Formula; Space group; Case; measured; Method; Remark; Result
Ir4GeAs3; Pm; H_i center; -; r2SCAN; in a cell of 16 atoms; "interstitial hydrogen binding energy -0.97 eV; relaxation volume Ω_rel of an interstitial hydrogen atom 5.5 Å3"
TlTi6O4N4; Pmmn; -; -; r2SCAN; -; volume per atom 12 Å3/atom
GaAl5O9 (100); C2/m; -; -; the study of adsorption in HSE06+D4 (starting from r2SCAN's structures); -; adsorption energy of fluorine from HSE06 with the D4 dispersion correction 2.81 eV
HfTa3Si2; Fmm2; -; -; r2SCAN; -; E_f -0.6 eV per atom
Bi4Ga2O9; P2_1/c; carriers: electrons; -; HSE06 with spin-orbit coupling where it matters, at 300 K; -; HSE06 electron DOS mass 2.25 mₑ
Co12Ir23Zn13; P3m1; -; -; r2SCAN; -; volume per atom 13 Å3/atom
NaNi2AlO6; C2/m; -; -; r2SCAN+U+rVV10; -; "shear modulus μ 50 GPa; elastic modulus (E) 125 GPa"
Co3Ga4; Amm2; no spin; -; r2SCAN; -; "density ρ 8.61 g/cc; atomization energy per atom 3.78 eV per atom; DOS at the Fermi level 0.395 per eV per atom"
2H-SiC; P63mc; -; "refractive index = 2.6686 (2H, at 500 nm); SiC (moissanite, P63mc): size of the birefringence = 0.043 (synthetic)"; HSE06, on the structure from r2SCAN, of the electrons alone, at long wavelengths; -; "refractive index from the HSE06 hybrid functional 2.537; birefringence Δn calculated with HSE06 0.062"
Hg2Cd5Zn2Te3Se6; C2; -; -; r2SCAN+rVV10; -; "density ρ 6.25 g/cc; E_hull (compound itself excluded from the hull) 32 meV atom⁻¹; atomization energy per atom 2.52 eV per atom"
Ni7Ga2O10; P2_1/m; -; -; r2SCAN+U; -; E_f -1.5 eV per atom
Mg2In2Se5; Pm; -; -; r2SCAN+rVV10; -; "density ρ 4.84 g/cc; E_hull (compound itself excluded from the hull) 34 meV atom⁻¹; atomization energy per atom 3.50 eV per atom"
MoGaGe; P3_212; -; -; r2SCAN; -; magnetic moment 0.0 μB/atom
CsIr4Al3Ge; P4/nmm; -; -; r2SCAN+rVV10; -; volume per atom 18 Å3/atom
LaY2AuO6; P-1; -; -; r2SCAN; -; E_f -3.0 eV per atom
Nb5Si3; I4/mcm; -; density = 7.16 g/cm³; r2SCAN; -; "density ρ 7.13 g/cc; E_hull (compound itself excluded from the hull) 45 meV atom⁻¹; atomization energy per atom 6.45 eV per atom; DOS at the Fermi level 0.47 per eV per atom"
Sr2CaAlO4F (101); Ima2; -; -; r2SCAN; -; surface formation energy 1.0 J m⁻²
Mg4Cu3Si2; P312; -; -; r2SCAN; -; "density ρ 4.07 g/cc; E_hull (compound itself excluded from the hull) 151 meV atom⁻¹; atomization energy per atom 3.18 eV per atom; DOS at the Fermi level 0.30 per eV per atom"
Pt2BP7F24; R3m; -; -; HSE06+D3; -; computed bandgap energy 4.1 eV
CaTa2O6; R3; -; CaTa2O6 (Pnma): volume = 12.41 Å³/atom (diffraction); r2SCAN; -; volume per atom 13 Å3/atom
CuMgSe4O10; P-1; -; -; r2SCAN+U+rVV10; -; "E_exfol 29.3 meV/Å²; exfoliation energy excluding the vdW contribution 14.2 meV/Å²"
AgBTe2; I-42d; -; -; r2SCAN; -; "density ρ 6.39 g/cc; atomization energy per atom 3.25 eV per atom"
Bi3In4Te7; R-3m; -; -; r2SCAN+rVV10; -; "density ρ 7.25 g/cc; E_hull (compound itself excluded from the hull) 48 meV atom⁻¹; atomization energy per atom 2.83 eV per atom; DOS at the Fermi level 0.38 per eV per atom"
Ag2S; I4_132; -; Ag2S (monoclinic phase I (distorted anti-PbCl2 type), P21/c): band gap = 0.9 eV (synchrotron IR transmission); r2SCAN+rVV10; -; computed bandgap energy 0.3 eV
Fe3Co; P4/mmm; -; -; r2SCAN; -; bulk modulus B 198 GPa
BiAsSe3; Pnma; -; -; HSE06+D3; -; E_f -0.2 eV per atom
Cs3BiV2O8 (0001); P-3m1; -; -; r2SCAN; -; ionisation energy 5.5 eV
Ag2CdSnS4; Pm; -; Ag2CdSnS4 (phase not stated): formation enthalpy = -383.3 kJ/mol (298 K); r2SCAN+rVV10; -; E_f -0.4 eV per atom
BaLa2ZnO5; I4/mcm; -; -; HSE06; -; "computed minimum direct band gap 4.94 eV; density ρ 6.76 g/cc; E_hull (compound itself excluded from the hull) 11 meV atom⁻¹"
CrSeS; Imma; -; -; r2SCAN; -; bulk modulus B 46 GPa
TiTa3S6; Cmcm; -; -; r2SCAN+rVV10; the magnetic order is undecided; "max. atomic moment 0.78 Bohr magnetons; μ_0M 0.00 T; Fermi-level spin polarization magnitude 55 %; ferromagnetic stabilization energy relative to the lowest competing magnetic order -3 meV per magnetic atom"
CsHTe; Pnna; -; -; HSE06; -; computed bandgap energy 3.1 eV